Computed values

Compound; Symmetry; System; Method; Remark; Result; observed
Pd8Ge; I4/mmm; -; r2SCAN meta-GGA; -; V/N 14.8 Å³ per atom; -
cubic HfO2; Pa-3; -; M06-SX; -; "optical absorption threshold at 10 per micron 7.091 eV; reflectivity at 589 nm 12.06 %; refractive index at 589 nm 2.064; optical constant k at λ = 589 nm 0.000; refractive index at 193 nm 2.601; optical constant k at λ = 193 nm 0.000"; HfO2 (phase not stated): refractive index 1.95 (infrared)
rhombohedral MoTlF6; R-3; -; DFT (PBEsol); -; "C44 2.12 GPa; largest on-site spin moment 0.596 μ_B"; -
Ga4BN4As; R3m; at 2 GPa; r²SCAN+rVV10; -; (V − V0)/V0 -2.496 %; -
orthorhombic CuInSbTe4; Imma; -; HSE06 hybrid DFT; -; calculated VBM–CBM gap 0.00 eV; -
hexagonal VGe2; P6222; +1.2% (11-20) biaxial strain; DFT (PBEsol); -; V/N 14.5 Å³ per atom; -
monoclinic Ba4ZnAg2Al; Cm; -; optPBE-vdW; doubtful: it includes the strain energy of another functional's geometry; formation energy from the elements -0.26 eV/atom; -
trigonal BaMg2P2O8; P-3; -; HSE06 hybrid DFT; -; calculated VBM–CBM gap 6.68 eV; -
PbCd3Se3Te; Pmm2; -; AM05; -; calculated minimum direct band gap 1.730 eV; -
tetragonal Nb2Co2GaBi; I-42d; -; HSE06 hybrid DFT; -; formation energy from the elements -0.09 eV/atom; -
cubic SrMoO3; Pm-3m; -; HSE06 hybrid DFT; -; V/N 12.3 Å³ per atom; -
orthorhombic Lu2ZnNi2; Immm; -; r2SCAN meta-GGA; -; formation energy from the elements -0.50 eV/atom; -
tetragonal CrRuPd6; P4/mmm; -; HSE03; doubtful; V/N 15.0 Å³ per atom; -
Mn2Au5Si; Pbam; -; r2SCAN meta-GGA; -; V/N 16.7 Å³ per atom; -
TiMnIrCu; P42/mmc; -; PBEsol+SOC; -; net magnetic moment μ 0.70 μB/atom; -
MoB; I41/amd; +1% uniaxial strain along [001]; PET-OMat-S (machine-learned potential); -; "elastic strain energy 1.160 meV per atom; σ (uniaxial, tension positive) 3.517 GPa"; -
trigonal SbGa5N5As; P3m1; -; r²SCAN+rVV10; -; V/N 13.5 Å³ per atom; -
trigonal InSiO3; P-31m; -; HSE06 hybrid DFT; -; "calculated minimum direct band gap 3.501 eV; mh* (harmonic average over directions) 0.971 m_0"; -
monoclinic ordered Hf0.5Zr0.5Ag4; C2/m; under uniaxial strain of +3.6% in the [100] direction; DFT (PBEsol); -; calculated VBM–CBM gap 0.00 eV; -
B2 RhGa; -; -; r2SCAN meta-GGA; -; V/N 13.6 Å³ per atom; volume 13.55 Å³/atom (diffraction)
orthorhombic NaZnGa2; Cmcm; -; MACE-MPA-0 (machine-learned potential); without LO-TO splitting; top zone-centre optical mode 181 cm^-1; -
Y2CoPt3Si4; P-4m2; -; r2SCAN meta-GGA; -; formation energy from the elements -1.08 eV/atom; -
monoclinic Sr2Cu2SnSe5; C2/m; -; r2SCAN meta-GGA; -; Sn-site bond length averaged over the 6 nearest neighbours 2.787 Å; -
trigonal Mg5HgS4Se2; P3m1; -; SevenNet-0 (machine-learned potential); -; formation energy from the elements -1.14 eV/atom; -
trigonal LaCuCdAs2; P3m1; -; DFT (PBEsol); doubtful: the gap is so narrow that the bands may be crossed or inverted; calculated VBM–CBM gap 0.12 eV; -
triclinic C16H11BrO; P1; -; DFT-LDA; doubtful; electron effective mass 6.63 m_0; -
cubic Mn3Sn; Fm-3m; under uniaxial strain of -4.5% in the [001] direction; HSE06 hybrid DFT; "not the ground state; doubtful"; "elastic strain energy -0.792 meV per atom; σ (uniaxial, tension positive) -0.127 GPa"; -
rhombohedral Ga7P6Sb; R3m; -; r2SCAN meta-GGA; doubtful: the gap is so narrow that the bands may be inverted; electron effective mass 0.20 m_0; -
triclinic Rb2Hg3Pb2S8; P-1; -; DFT (PBEsol); -; "mh* (harmonic average over directions) 0.921 m_0; Hill shear modulus 7.57 GPa; Young's modulus (Voigt–Reuss–Hill average) 19.99 GPa; Poisson's ratio from the Hill-averaged bulk and shear moduli 0.320; polycrystalline longitudinal sound velocity 2.252 km/s"; -
tetragonal ordered Nb0.375Ta0.625; P4/mmm; -; MACE-MPA-0 (machine-learned potential); without LO-TO splitting; top zone-centre optical mode 187 cm^-1; -
rhombohedral Ir2AgCu4; R3m; -; r2SCAN meta-GGA; -; calculated VBM–CBM gap 0.00 eV; -
trigonal Sn6SSeTe4; P-3m1; -; vdW-DF2; -; V/N 34.4 Å³ per atom; -